DFT results

crystal	space group	case	functional	remark	result	expt.
α-quartz silicon dioxide	-	-	rigid-ion Morse (force field)	-	shear modulus (Hill average) 40.71 GPa; Young's modulus (Hill average) 90.01 GPa; elastic constant C11 86.54 GPa; elastic constant C12 8.80 GPa; elastic constant C13 11.79 GPa; elastic constant C33 106.3 GPa	shear modulus = 45 GPa (quartz), Young's modulus = 76 GPa (quartz, single crystal, whisker, tensile along whisker axis), C11 = 86.05 GPa (α-quartz, single crystal, 298 K), C12 = 7.09 GPa (α-quartz, single crystal, 293 K, ultrasonic), C13 = 11.9 GPa (α-quartz, 298 K, constant electric field), C33 = 106.1 GPa (quartz, single crystal)
Li2BiNbO6	R3	-	PET-OMat-S (machine-learned potential)	-	shear modulus (Hill average) 64.24 GPa; Young's modulus (Hill average) 159.7 GPa; elastic constant C11 177.1 GPa; elastic constant C12 51.84 GPa; elastic constant C13 68.60 GPa; elastic constant C33 205.0 GPa	-
niobium mononitride	I41md	-	MACE-MPA-0+D3(BJ) (machine-learned potential)	-	shear modulus (Hill average) 179.2 GPa; Young's modulus (Hill average) 467.6 GPa; elastic constant C11 702.4 GPa; elastic constant C12 265.6 GPa; elastic constant C13 253.3 GPa; elastic constant C33 644.3 GPa	NbN (hexagonal epsilon, P63/mmc): shear modulus = 201 GPa (ceramic, 300 K, ultrasonic measurements); NbN (ε, hexagonal, P63/mmc): Young's modulus = 480 GPa
Ge5HfN8	F-43m	-	SevenNet-0 (machine-learned potential)	-	shear modulus (Hill average) 79.98 GPa; Young's modulus (Hill average) 214.7 GPa; elastic constant C11 294.3 GPa; elastic constant C12 193.2 GPa; elastic constant C44 108.7 GPa	-
Co3IrSi8	C2/m	-	PET-OMat-S (machine-learned potential)	-	shear modulus (Hill average) 56.41 GPa; Young's modulus (Hill average) 151.7 GPa	-
ZrTaInC	P-6m2	-	PET-OMat-S (machine-learned potential)	-	shear modulus (Hill average) 81.93 GPa; Young's modulus (Hill average) 204.7 GPa; elastic constant C11 240.8 GPa; elastic constant C12 73.45 GPa; elastic constant C13 87.90 GPa; elastic constant C33 246.3 GPa	-
wurtzite mercuric telluride	P63mc	lattice parameters set to CdTe values	PBEsol	doubtful	shear modulus (Hill average) 12.74 GPa; Young's modulus (Hill average) 35.01 GPa; elastic constant C11 63.91 GPa; elastic constant C12 41.63 GPa; elastic constant C13 31.83 GPa; elastic constant C33 77.56 GPa	unstrained HgTe (F-43m): shear modulus = 14.7 GPa, Young's modulus = 39.4 GPa (290 K, Hill average from single-crystal stiffnesses)
ZrTi2MoSi8	C222	-	SevenNet-0 (machine-learned potential)	-	shear modulus (Hill average) 52.51 GPa; Young's modulus (Hill average) 140.9 GPa	-